Calculated properties

Crystal	Space group	System	Theory	Remark	Highest phonon wavenumber at q = 0 (without LO–TO splitting) [cm⁻¹]	experimental value
AgO4I	I-42m, #121	-	vdW-DF-C09	without LO-TO splitting	660	-
Co2Cu	I4/mmm, #139	-	SevenNet-0 (machine-learned potential)	without LO-TO splitting	273	-
hcp elemental silver	-	-3% equibiaxial strain in (0001), other strain components zero	revPBE+D3(BJ)	without LO-TO splitting	216	-
MnFe2Pd3Ni6	Pmm2, #25	-	MACE-MPA-0 (machine-learned potential)	without LO-TO splitting	249	-
chalcopyrite zinc germanium arsenide	-	under uniaxial strain of -3% in the [001] direction, other dimensions fixed	DFT-PBE	without LO-TO splitting	267	unstrained ZnGeAs2 (I-42d): highest zone-centre phonon 276 cm⁻¹ (room-temperature micro-Raman)
InS (indium monosulfide)	-	sheet	PBE+D4	without LO-TO splitting	288	-
WC-type vanadium mononitride	-	-	DFT-PBEsol	without LO-TO splitting	609	-
spinel zinc thioaluminate	-	-	PET-OMat-S (machine-learned potential)	without LO-TO splitting	420	-
CoFe	P-6m2, #187	biaxial ε∥ = -1%, (0001) plane	MEAM (force field)	without LO-TO splitting	309	-
AuCu3-type ScIn3	Pm-3m, #221	[111] axis strained uniaxially by -1.2%	PET-OMat-S (machine-learned potential)	without LO-TO splitting	181	-
KF	Fm-3m	+1.6% biaxial strain in the (001) plane	DFT-r2SCAN	without LO-TO splitting	209	unstrained KF (Fm-3m): highest zone-centre phonon 185.8 cm⁻¹
In2Ga3AlP6	Cm, #8	-	PET-OMat-S (machine-learned potential)	without LO-TO splitting	413	-
Pb3HfZr2Se9	P3m1, #156	-	MACE-MPA-0 (machine-learned potential)	without LO-TO splitting	228	-
GaAlP2	P3m1, #156	[11-20] axis strained uniaxially by -0.75%	DFT-PBE	without LO-TO splitting	437	-
W2MoSi6	C222, #21	biaxial ε∥ = +3%, (001) plane	PET-OMAD-S (machine-learned potential)	without LO-TO splitting	416	-
HfPtSe4	P2/m, #10	-	PET-OMat-S+D3(BJ) (machine-learned potential)	without LO-TO splitting	224	-
Zn2SSe	P-4m2, #115	+1.5% equibiaxial strain in (001), other strain components zero	CHGNet 0.3.0+D3(BJ) (machine-learned potential)	without LO-TO splitting	251	-
3C-silicon carbide	F-43m, #216	[001] axis strained uniaxially by -0.5%	PET-OMAD-S (machine-learned potential)	without LO-TO splitting	785	unstrained SiC (3C (zinc blende), F-43m): highest zone-centre phonon 797.5 cm⁻¹ (292 K, FTIR reflectance)
Hg4SSeTe2	P-42m, #111	-	Stillinger-Weber (force field)	without LO-TO splitting	323	-
rock-salt rubidium fluoride	Fm-3m, #225	-3% equibiaxial strain in (110), other strain components zero	PET-MAD-S 1.6 (machine-learned potential)	without LO-TO splitting	204	unstrained RbF (Fm-3m): highest zone-centre phonon 156 cm⁻¹ (far-infrared reflection)
CuAu-type NiPt	-	-	CHGNet 0.3.0 (machine-learned potential)	without LO-TO splitting	192	-
Heusler FeCo2In	-	-	DFT-PBEsol	without LO-TO splitting	246	-
Al2NP	P3m1	-	DFT-r2SCAN	without LO-TO splitting	665	-
CdZnSeTe	R3m, #160	biaxial ε∥ = +2.4%, (10-10) plane	DFT-PBE	without LO-TO splitting	162	-
A-type lutetium(III) oxide	P-3m1, #164	-	DFT-PBEsol	without LO-TO splitting	532	Lu2O3 (Ia-3): highest zone-centre phonon 612 cm⁻¹ (Raman)
GdN (gadolinium mononitride)	Fm-3m, #225	biaxial ε∥ = +0.5%, (110) plane	DFT-PBE	without LO-TO splitting	129	-
antiperovskite Ca3PbO	Pm-3m, #221	at 3 GPa	DFT-PBEsol	without LO-TO splitting	321	-
Al2PSb	R3m, #160	biaxial ε∥ = -1%, (0001) plane	MACE-MPA-0 (machine-learned potential)	without LO-TO splitting	414	-
4H-germanium	P6_3/mmc, #194	biaxial ε∥ = +3%, (10-10) plane	Tersoff (force field)	without LO-TO splitting	321	unstrained Ge (diamond, Fd-3m): highest zone-centre phonon 300.7 cm⁻¹ (single crystal, 298 K, Raman scattering)
KBBF (KBe2BO3F2)	-	biaxial ε∥ = -1.5%, (0001) plane	DFT-PBE	without LO-TO splitting	1311	-
Mo2S3Se	P3m1, #156	[1-100] axis strained uniaxially by -3%	GFN1-xTB (tight binding)	doubtful: it relaxed to a cell whose proportions differ from the given one's by over 8%; without LO-TO splitting	405	-
MgHgTe2	P3m1, #156	-	MACE-MPA-0 (machine-learned potential)	without LO-TO splitting	224	-